Simulation summary

antifluorite lithium telluride / PBEsol+D3(BJ) / mean atomic volume 21.1 Å3/atom; vs experimental value: volume 22.93 Å³/atom (diffraction)
SnCuAg2 in No. 119 / PBEsol / mean atomic volume 16.8 Å3/atom
magnesium antimonide (Mg3Sb2) in No. 164, -1.5% axial strain in the [11-20] direction / PET-MAD-S 1.6+D3(BJ) (machine-learned potential) / mean atomic volume 25.4 Å3/atom; vs experimental value: unstrained Mg3Sb2 (P-3m1): volume 26.18 Å³/atom (diffraction)
Al2Ni in No. 164 / PBEsol / mean atomic volume 13.5 Å3/atom
Al5Ta in No. 182 / PBEsol / mean atomic volume 16.0 Å3/atom
rocksalt titanium carbide in No. 225, -0.5% axial strain in the [111] direction / MEAM (force field) / mean atomic volume 10.8 Å3/atom; vs experimental value: unstrained TiC (Fm-3m): volume 10.13 Å³/atom (diffraction)
NaCl-type lanthanum monotelluride / r²SCAN / mean atomic volume 34.2 Å3/atom; vs experimental value: volume 33.22 Å³/atom (diffraction)
zinc-blende AlAs in F-43m / PBEsol / mean atomic volume 22.9 Å3/atom; vs experimental value: volume 22.67 Å³/atom (diffraction)
niobium phosphide (NbP) in No. 187 / SevenNet-l3i5 (machine-learned potential) / mean atomic volume 16.1 Å3/atom
zinc-blende ZnS in F-43m, -0.75% uniaxial strain along [111] / PBEsol / mean atomic volume 19.1 Å3/atom; vs experimental value: unstrained ZnS (F-43m): volume 19.78 Å³/atom (diffraction)
hcp zinc / PBEsol / mean atomic volume 14.0 Å3/atom; vs experimental value: volume 15.21 Å³/atom (diffraction)
zincblende cadmium selenide, +1% (001) biaxial strain / PBE / mean atomic volume 29.5 Å3/atom; vs experimental value: unstrained CdSe (P63mc): volume 28.05 Å³/atom (diffraction)
rocksalt silver chloride, external pressure of 4 GPa / PET-OMAD-S (machine-learned potential) / mean atomic volume 19.0 Å3/atom; vs experimental value: AgCl (Fm-3m) at ambient pressure: volume 21.33 Å³/atom (diffraction)
hexagonal lanthanum oxysulfide in No. 164 / PBE / mean atomic volume 20.0 Å3/atom; vs experimental value: volume 19.70 Å³/atom (diffraction)
tantalum phosphide (TaP) in No. 109, external pressure of 8 GPa / PBEsol / mean atomic volume 15.0 Å3/atom
ordered AlSb0.25As0.75 in No. 121 / PET-OMAD-S (machine-learned potential) / mean atomic volume 24.3 Å3/atom
B2 CuSc in No. 221 / r²SCAN / mean atomic volume 17.0 Å3/atom; vs experimental value: volume 17.26 Å³/atom (diffraction)
wurtzite GaN in P63mc, +0.8% biaxial strain in the (11-20) plane / PET-OMat-S (machine-learned potential) / mean atomic volume 11.9 Å3/atom; vs experimental value: unstrained GaN (P63mc): volume 11.52 Å³/atom (diffraction)
vacancy-ordered double perovskite Rb2ZrCl6 in Fm-3m / r²SCAN / mean atomic volume 29.4 Å3/atom; vs experimental value: volume 29.29 Å³/atom (diffraction)
ordered In0.5Al0.5N in No. 156, -1.2% (10-10) biaxial strain / PBE / mean atomic volume 13.2 Å3/atom
rocksalt strontium telluride in No. 225, external pressure of 2 GPa / PBEsol / mean atomic volume 34.4 Å3/atom
NbAlC2 in No. 187 / PBEsol / mean atomic volume 10.6 Å3/atom
ordered Si0.5Ge0.5O2 in No. 65 / PBEsol / mean atomic volume 8.6 Å3/atom
TlScSe2 in No. 166 / AM05 / mean atomic volume 25.7 Å3/atom
SnBr4 in I4/mmm / PBE+D3(BJ) / mean atomic volume 31.8 Å3/atom; vs experimental value: SnBr4 (P21/c): volume 38.96 Å³/atom (diffraction)
rocksalt sodium hydride / MS2 / mean atomic volume 13.5 Å3/atom; vs experimental value: volume 14.53 Å³/atom (diffraction)
rocksalt indium nitride / PET-OMAD-S (machine-learned potential) / mean atomic volume 12.6 Å3/atom; vs experimental value: InN (P63mc): volume 15.39 Å³/atom (diffraction)
rock-salt YS in Fm-3m / r²SCAN / mean atomic volume 21.1 Å3/atom; vs experimental value: volume 20.65 Å³/atom (diffraction)
rocksalt scandium nitride in No. 225, +1.6% axial strain in the [110] direction / PET-MAD-S 1.6 (machine-learned potential) / mean atomic volume 11.3 Å3/atom; vs experimental value: unstrained ScN (Fm-3m): volume 11.46 Å³/atom (diffraction)
fluorite-type mercuric fluoride / LDA / mean atomic volume 13.6 Å3/atom; vs experimental value: volume 14.17 Å³/atom (diffraction)
vanadium (V) in No. 229, external pressure of 4 GPa / MEAM (force field) / mean atomic volume 13.6 Å3/atom; vs experimental value: V (Im-3m) at ambient pressure: volume 13.89 Å³/atom (diffraction)
ordered Mg0.5Zn0.5O in No. 160 / PET-OMAD-S (machine-learned potential) / mean atomic volume 11.9 Å3/atom